formula & symmetry & functional & remark & formation enthalpy [eV atom⁻¹] & experiment \\
\hline
CaMgSe2 & P4/mmm & HSE06 & doubtful: it includes the strain energy of another functional's geometry & -1.74 & - \\
KLuIn2Br6 & R3 & HSE06 & - & -1.54 & - \\
CoSn & P21/m & r2SCAN+rVV10 & - & 0.21 & CoSn (P6/mmm): formation enthalpy = -30.1 kJ/mol (298 K) \\
HfMo2Si6 & C222 & AM05 & - & -0.61 & - \\
BTaO4 & F-43m & RPA@r2SCAN & - & -2.66 & - \\
In2Ga4P3As3 & P3m1 & PET-OMat-S (machine-learned potential) & - & -0.29 & - \\
zircon-type LuPO4 & I41/amd & vdW-DF & - & -3.01 & formation enthalpy = -1956 kJ/mol (powder, 298.15 K, oxide-melt solution calorimetry) \\
Mn3Co4Ge & I4/mmm & PET-OMat-S (machine-learned potential) & - & -0.16 & - \\